compound  space group  case  functional  remark  calculated smallest direct gap [eV]  observed
Cs$_{3}$AuSe  P6$_{3}$/mmc  -  rSCAN  -  2.088  -
GeO$_{2}$  P6$_{3}$22  -  HSE06@PBE  -  5.061  GeO2 (rutile, P42/mnm): band gap = 4.68 eV (10 K, optical absorption)
BaPI  Cc  +1.2% biaxial strain in the (100) plane  GGA-PBE  doubtful: the gap is so narrow that the bands may be crossed or inverted  0.245  -
Cs2Sn2Cl3Br3  P-4m2  -  PBE+D3  -  0.698  CsSnCl1.5Br1.5 (alloy, Pm-3m): band gap = 2.26 eV (diffuse reflectance)
2H beta-GaSe  -  -  PBE+D3  -  0.755  smallest direct gap = 1.97 eV (powder, diffuse reflectance)
ordered In$_{0.5}$Ga$_{0.5}$P$_{0.5}$As$_{0.5}$  P3m1  -2% uniaxial strain along [0001]  GGA-PBE  -  0.208  -
Li2TaNbO6  R3  -  GW (G0W0@PBE)  -  5.082  -
B$_{4}$SbAs$_{3}$  P$\bar{4}$3m  -  HSE06@PBE  -  1.777  -
NbWReS$_{6}$  -  ultrathin sheet, +1.2% biaxial strain in its plane  HSE06@PBE  -  1.803  -
KLaZr$_{2}$O$_{6}$  P4/mmm  -  HSE06@PBE  -  5.147  -
ordered Hg$_{0.5}$Mg$_{0.5}$Se  P6$_{3}$mc  -  PBE0  -  1.797  -
ordered In$_{0.25}$Ga$_{0.25}$Al$_{0.5}$N  P3m1  -  HSE  -  2.554  -